Computed values

compound  symmetry  system  measured  theory  result
Mg$_7$Ni$_3$O$_9$  P2/m  -  -  r2SCAN meta-GGA  density 4.55 g/cm³; energy above competing phases 71 meV/atom; cohesive energy 5.09 eV/atom; states at Fermi level 0.04 per eV per atom
AgInGeS4  I-4  -  -  r2SCAN+rVV10  magnetic moment 0.0 μB per atom
NaRh$_2$P$_2$  Pnma  -  -  r2SCAN+rVV10  volume 18 Å³ per atom
Cs$_2$MgCrCl$_6$  C2/m  -  -  r2SCAN+U+rVV10  volume 27 Å³ per atom
SiBPO$_6$  P1  -  -  an optimally tuned hybrid (PBE-based)  theoretical excess of the least direct gap over the band gap, by the optimally tuned hybrid 0.13 eV; tuned share of exact exchange at short range 38.1 %; spread of the Wannier function that it's tuned on 1.12 Å²
NaTaO3  R-3c  -  NaTaO3 (perovskite type, Pnma): density 7.119 g/cm³ (X-ray cell volume)  r2SCAN meta-GGA  density 7.08 g/cm³; cohesive energy 6.41 eV/atom
Cu$_2$ZrCl$_6$  P-3  -  -  HSE06+D3  formation energy -1.4 eV per atom
MnBr$_2$  P-3m1  transition: Curie  -  r2SCAN+rVV10 fit to orders, Monte Carlo  Curie temperature by the fit to orders 113 K
Rb$_2$AgIrBr$_6$  Fm-3m  -  -  HSEsol  magnetic moment 0.0 μB per atom
NaB$_2$F$_7$  C2  -  -  HSE06 hybrid DFT  theoretical least direct gap 10.63 eV
CrCl$_3$  P6$_3$/mcm  -  CrCl3 (P3212): volume 22.60 Å³/atom (diffraction)  r2SCAN+U+rVV10  volume 23 Å³ per atom
KSeO3  P321  -  -  diffusion Monte Carlo on cohesion (with LDA's fixed nodes)  cohesive energy by diffusion Monte Carlo 3.42 eV per atom